Simulation summary

Q: What does DFT (r2SCAN) give for Ga$_{2}$InAu in P4/mmm (with the lattice vectors of AuInSn$_{2}$) (remark: without LO-TO splitting)?
A: The highest-frequency Γ mode without LO–TO splitting is 112 cm^-1.

Q: What does GW (G₀W₀@PBEsol) give for AlTe in R-3m (+1.5% biaxial strain in the (0001) plane)?
A: The calculated minimum direct band gap is 2.028 eV.

In the lab, unstrained SiC (hexagonal, P63mc) shows a static permittivity of 10 (300 K).
Q: What does r²SCAN+D4 give for 2H-silicon carbide in P6$_{3}$mc (applied [1$\bar{1}$00]–[11$\bar{2}$0] shear of +1.5%)?
A: The total (electronic + ionic) dielectric constant is 10.0.

Task: estimate the DFT (r2SCAN) result for SnZn$_{3}$Te$_{4}$ in I$\bar{4}$2m (remark: doubtful: the cell is unstable against strain in DFT).
Answer: elastic constant C$_{11}$ 52.85 GPa, elastic constant C$_{12}$ 36.16 GPa, elastic constant C$_{13}$ 35.87 GPa, elastic constant C$_{33}$ 49.85 GPa and elastic constant C$_{44}$ -28.04 GPa

Q: What does hybrid DFT (HSE06) give for SnGa$_{2}$S in I$\bar{4}$2d?
A: The D$_{calc}$ is 4.787 g/cm3, the mean nearest-neighbor separation is 2.506 angstrom, the unit-cell edge length a is 5.839 angstrom, the c-axis length is 11.81 angstrom and the average bond length from S to its 4 closest atoms is 2.471 angstrom.

Q: What does HSE12s give for Cl (chlorine) in P2$_{1}$/c (pressurized to 4.5 GPa)?
A: The calculated band gap E$_{g}$ is 3.68 eV.

Q: What does PBEsol+U give for CuMoFr$_{2}$I$_{6}$ in Fm$\bar{3}$m (pressurized to 1.5 GPa) (remark: not the ground state)?
A: The largest local spin magnetic moment μ$_{spin}$ is 2.348 μB.

Task: estimate the DFT (r2SCAN) result for moncheite (platinum ditelluride) (uniaxial strain ∥ [11$\bar{2}$0]: +0.5%).
Answer: minimum optical phonon frequency ω$_{min}$ at the Γ point (imaginary modes negative) 108.8 cm^-1

Task: estimate the PET-OMAD-S+D3(BJ) (machine-learned potential) result for In$_{2}$ZnGeN$_{4}$ in I$\bar{4}$2m.
Answer: volume per atom 13.1 A^3/atom

When PtRb2C2 (P-3m1) is measured, the volume is 26.08 Å³/atom (diffraction).
Task: estimate the rSCAN result for PtRb$_{2}$C$_{2}$ in P$\bar{3}$m1.
Answer: volume per atom 26.3 A^3/atom

Q: What does DFT (PBEsol) give for ordered ZnS$_{0.25}$Se$_{0.75}$ in P3m1 ((0001) in-plane biaxial strain of -1.5%, no out-of-plane cell relaxation)?
A: The elastic strain energy is 5.023 meV/atom and the average in-plane normal stress (+ tensile, − compressive) is -2.568 GPa.

Task: estimate the DFT (PBEsol) result for Mo$_{3}$Nb$_{2}$Ta in Cmmm.
Answer: intrinsic resistivity at 300 K 5.4 micro-ohm cm

In experiments on BeO (P63mc), the band gap is 10.6 eV.
Task: estimate the DFT (PBEsol) result for zinc-blende beryllium oxide.
Answer: calculated band gap E$_{g}$ 6.67 eV

Task: estimate the DFT (r2SCAN) result for K$_{4}$FrBr$_{5}$ in Immm (uniaxial ε_[010] = +3.6%, ε$_{⊥}$ = 0).
Answer: elastic strain energy 4.501 meV/atom and uniaxial stress (+ tensile, − compressive) 0.926 GPa

Q: What does PET-OMat-S (machine-learned potential) give for Rh$_{3}$Ca$_{2}$ in Immm?
A: The volume per atom is 20.5 A^3/atom.

Task: estimate the DFT (r2SCAN) result for ZnBe$_{2}$MgSe$_{3}$S in Cm.
Answer: formation energy per atom -1.04 eV atom⁻¹